Compound, Space group, Case, Theory, Remark, Result, measured
Zr₂MnIr₂ZnAl₂, No. 42, -, GAM, -, average volume per atom 15.6 Å³/atom, -
Zr₃PdNiCuAl₃, No. 174, under biaxial strain of +1.5% in the (112̄0) plane, LDA, -, electronic density of states near the Fermi level (within about 0.2 eV) 0.652 states/eV per atom, -
dolomite-type MgCdC₂O₆, -, -1.5% [112̄0] uniaxial strain, HSE06, -, calculated energy band gap 5.69 eV, -
InPtAu₆, No. 139, -, r²SCAN, -, bulk modulus B_0 155 GPa, -
V₂MoSe₆, No. 1, P1 ordering, HSEsol, -, electronic density of states near the Fermi level (within about 0.4 eV) 0.217 states/eV per atom, -
Au₃Ag₄Cu₂Bi₃, No. 156, -, SG4, doubtful, electronic density of states near the Fermi level (within about 0.4 eV) 0.289 states/eV per atom, -
Lu2NO, R-3m, on the lattice of Sc2NO, PBEsol, -, calculated energy band gap 0.00 eV, -
Mn₂PtIn, No. 216, using the Mn₂CoIn cell parameters, LDA, -, magnetic moment 0.25 μ_B/atom, "unstrained Mn2PtIn (inverse tetragonal Heusler, I-4m2): saturation moment per atom = 0.4 μB (1.8 K, magnetometry)"
Al₆AsP₅, No. 8, +1% [001] uniaxial strain, GFN1-xTB (tight binding), -, E_strained − E_unstrained 0.646 meV per atom; axial stress under uniaxial loading (tensile positive) 0.968 GPa, -
Sr₂NiCuP₂, No. 187, -, HSE06, -, calculated energy band gap 0.00 eV, -
Sc2Zr3Co2, C2/m, at 3 GPa, PBEsol, -, electronic density of states near the Fermi level (within about 0.2 eV) 1.095 states/eV per atom, -
NbCo₂NiSi₅, No. 156, -, PBEsol, -, ΔH_f -0.54 eV atom⁻¹, -